At the HSE06 hybrid DFT level, KSr2O6I [R-3] (biaxially strained by +1.5% in the (11-20) plane, cell otherwise fixed) shows a calculated direct band gap of 4.873 eV.
At the HSEsol+SOC level, BaPt2In [R-3m] shows a mean atomic volume of 25.2 Å3/atom.
According to SevenNet-0 (machine-learned potential), MoIn2SbO8 [Cmmm] (remark: not the ground state) has an incompressibility of 175 GPa.
At the HSE06 hybrid DFT level, MgZn2Sc2O6 [R3m] (on the lattice of MgZn2In2O6) shows a calculated band gap E_g of 4.00 eV.
According to HSE06+D3(BJ), ordered PtSe1.5Te0.5 [P3m1] (uniaxial strain ε = +1% along [1-100]) has a calculated band gap E_g of 0.00 eV.
According to HSE06+D3, Hf3Se5Te [R3] has a calculated band gap E_g of 0.87 eV.
At the HSE06 hybrid DFT level, Cs5AgCl4 [I4/mmm] (remark: without LO-TO splitting) shows a highest phonon wavenumber at q = 0 (without LO–TO splitting) of 131 1/cm.
According to HSE03, In4BSb5 [Imm2] (-0.5% biaxial strain in the (001) plane) has a calculated band gap E_g of 0.00 eV.
According to HISS, WRhCu2 [P4/mmm] (remark: doubtful: it relaxed to a cell whose proportions differ from the given one's by over 8%) has an electronic DOS in a window of about ±0.2 eV centered on the Fermi energy of 0.736 states/eV per atom and an average Fermi velocity of 4.252 10⁵ m/s.
According to optB88-vdW, Ba2SbZnN [P4/mmm] has an enthalpy of formation of -0.52 eV atom⁻¹.
According to r2SCAN meta-GGA, AgSn2As3 [Cc] (remark: doubtful: it includes the strain energy of another functional's geometry) has an enthalpy of formation of -0.05 eV atom⁻¹.
According to DD-RSH-CAM, LiSrP [P6_3/mmc] (constrained to the LiSrAs lattice) has a calculated direct band gap of 2.179 eV and a median energy of optical transitions of 4.500 eV.
At the HSE06 hybrid DFT level, BeCuGaS3 [Cm] shows an enthalpy of formation of -0.86 eV atom⁻¹.
According to MACE-MPA-0 (machine-learned potential), ordered In0.6Al0.4As [R3m] has a lowest q = 0 optical phonon frequency ν_opt (minus sign if imaginary) of 32.22 1/cm.
At the PBEsol+DMFT level, Ta2CoAl3 [R-3m] shows a long-time d-shell moment in the paramagnet (maximum over sites) of 0.245 μ_B, a largest instantaneous d-shell magnetic moment of 1.401 μ_B and a quasiparticle mass renormalization of 1.187.
According to r2SCAN meta-GGA, Cd3BeSeTe3 [Pmm2] has an effective mass of electrons of 0.13 m_e.
At the PET-OMAD-S (machine-learned potential) level, CuAl5 [Pmmm] shows an enthalpy of formation of -0.02 eV atom⁻¹.
At the r2SCAN meta-GGA level, Rb3CdH5 [I4/mcm] (biaxially strained by +0.8% in the (001) plane) shows a lowest q = 0 optical phonon frequency ν_opt (minus sign if imaginary) of 34.82 1/cm, an average electronic part of the relative permittivity of 2.891, a polarization-averaged long-wavelength refractive index of 1.700 and a birefringence (n_e − n_o) of 0.023.
According to HSE06+D3, Rn [P6_3/mmc] (P = 3 GPa) has a calculated direct band gap of 5.731 eV.
At the r2SCAN meta-GGA level, 15R-ZnS (uniaxial strain ε = -1.5% along [1-100]) shows an elastic strain energy of 1.329 meV atom⁻¹ and a uniaxial stress (tension positive) of -1.440 GPa.
At the PBEsol+DMFT level, SrCu3O4 [Cmmm] shows a long-time d-shell moment in the paramagnet (maximum over sites) of 0.471 μ_B, a largest instantaneous d-shell magnetic moment of 0.910 μ_B and a quasiparticle mass renormalization of 3.434.
At the DFT (PBEsol) level, Te [P3_121] (P = 1.5 GPa) shows a mean atomic volume of 30.8 Å3/atom. In experiments on Te (P3221) at ambient pressure, the volume is 33.77 Å³/atom (diffraction).
At the r2SCAN meta-GGA level, ordered Sn0.5Ge1.5Pb3 [I-4m2] shows a mass density of 7.428 g/cm^3, an average nearest-neighbor distance ⟨d_NN⟩ of 2.807 angstrom, a cell length a of 4.612 angstrom, a cell parameter along the c axis of 33.20 angstrom and a mean distance d_avg of the 4 nearest atoms from the Pb site of 2.870 angstrom.
According to HSE06 hybrid DFT, AuAgS4 [P2/c] (remark: doubtful: it includes the strain energy of another functional's geometry) has an enthalpy of formation of -0.01 eV atom⁻¹.
At the mBEEF level, Sr2MgSb2 [Cmc2_1] shows an effective mass of electrons of 0.33 m_e.
At the DFT (PBEsol) level, Sc3CuGa5 [P-62m] shows a room-temperature resistivity of 41.8 μΩ cm.
According to r2SCAN+D3(BJ)-ATM+SOC, Li2AcAlSe3S [Cm] has an enthalpy of formation of -1.70 eV atom⁻¹.
At the DFT (PBEsol) level, AgSnSb [F-43m] shows a lowest q = 0 optical phonon frequency ν_opt (minus sign if imaginary) of 77.02 1/cm.
According to LDA+SOC, WZnAl2 [I-4m2] (at 15 GPa) has an electronic DOS in a window of about ±0.2 eV centered on the Fermi energy of 0.117 states/eV per atom.
At the DFT (PBEsol) level, BaSiF6 [R-3m] shows an orientation-averaged phonon thermal conductivity at room temperature of 3.045 W m-1 K-1, a lattice thermal conductivity perpendicular to the c axis at room temperature of 2.460 W m-1 K-1, a κ_L,c(300 K) of 4.215 W m-1 K-1 and an average κ_L at room temperature (isotopically pure) of 3.060 W m-1 K-1.
At the vdW-DF-cx level, SrYAuS3 [Cmcm] (remark: doubtful) shows an effective mass of electrons of 0.91 m_e.
According to DFT (PBEsol), PbGe4 [R3m] has a lowest q = 0 optical phonon frequency ν_opt (minus sign if imaginary) of 25.24 1/cm.